Calculated properties

r2SCAN+rVV10 gives cubic SrF2 a G of 36 GPa and an E of 94 GPa. In the lab, SrF2 (Fm-3m) shows a shear modulus of 34.6 GPa (300 K, Hill average of single-crystal elastic constants) and a Young's modulus of 89 GPa.

HSE06 predicts that Li2Y2Sn2Mo9O24 (R3m) has a computed bandgap energy of 1.97 eV.

r²SCAN gives a (001)-oriented YMn2Si2 surface (I4/mmm, #139) a surface formation energy of 1.91 J/m².

r2SCAN+rVV10 predicts that Bi2ZrSnS6 (P21/m) has a volume per atom of 23.6 Å^3/atom.

r2SCAN+U gives monoclinic TiO (C2/m) a volume per atom of 11.1 Å^3/atom. Measurements on TiO (C2/m) find a volume of 10.80 Å³/atom (diffraction).

r2SCAN+U predicts that DyNiPtO4 (P21/c) (remark: 4f moments left out; the magnetic order is undecided) has a maximum atomic magnetic moment μ_max of 1.53 μ_B, a saturation magnetic polarisation Js of 0.22 T and an absolute DOS spin polarization at EF of 88 %.

r2SCAN+U predicts that SrNi2O4 (P2_1/m, #11) has a G of 60 GPa and an E of 158 GPa.

r²SCAN predicts that the (311) surface of Ti7WCo16Si8 (Fm-3m) has a surface formation energy of 2.85 J/m².

r²SCAN predicts that Sr5Ti3Si16N28 (P-43m, #215) has a mass per unit volume of 4.09 g cm⁻³, a decomposition energy (negative if stable) of 123 meV per atom, a cohesive energy Ec of 5.77 eV per atom and a DOS at the Fermi level of 0.09 per eV per atom.

r2SCAN+rVV10 gives the (10-17) surface of NaScTe2 (R-3m) a surface formation energy of 0.47 J/m².

r²SCAN predicts that Ba2CuSe3 (Pnma, #62) has a mass per unit volume of 5.44 g cm⁻³, a decomposition energy (negative if stable) of 55 meV per atom, a cohesive energy Ec of 4.20 eV per atom and a DOS at the Fermi level of 0.76 per eV per atom.

r²SCAN gives a (100)-oriented NaCrP2S6 surface (P2_1/c, #14) a VBM depth below vacuum of 6.49 eV.